Computed values

According to PBE, LaBiAl<sub>2</sub>O<sub>6</sub> in I-42m ((001) in-plane biaxial strain of +1.2%) has a cell volume per atom of 11.2 Å³ per atom. Measurements on Na2Au (I4/mcm) find a volume of 25.31 Å³/atom (diffraction). According to AM05, Na<sub>2</sub>Au in I4/mcm has a cell volume per atom of 25.0 Å³ per atom. According to r2SCAN, TiWN2 in P-6m2 (remark: doubtful: the average over energy may be far from the value at the Fermi level itself, and can even change the other way) has a density of electronic states g(E) within roughly 0.2 eV on either side of the Fermi level of 0.417 states/eV per atom. According to PET-OMAD-S (machine-learned potential), In<sub>4</sub>AlAsSb<sub>4</sub> in R3m has a minimum optical phonon frequency ω<sub>min</sub> at the Γ point (imaginary modes negative) of 28.05 cm⁻¹. When unstrained S (orthorhombic, Fddd) is measured, the band gap is 2.6 eV. At the HSE06@PBE level, S in P3<sub>1</sub>21 (+2.25% biaxial strain in (0001), no Poisson relaxation) shows a calculated E<sub>g</sub> of 2.90 eV. At the PBE+D3(BJ) level, WHfSSe<sub>3</sub> in P3m1 shows an enthalpy of formation of -0.90 eV per atom. According to PBEsol+U, MgCdZnO<sub>3</sub> in Cm (under +3% shear between [010] and [001]) has a strain energy per atom of 2.033 meV per atom and a shear stress σ<sub>s</sub> of 1.707 GPa. According to r2SCAN, Na<sub>2</sub>ZnTaO<sub>4</sub> in P-6m2 has an enthalpy of formation of -2.01 eV per atom.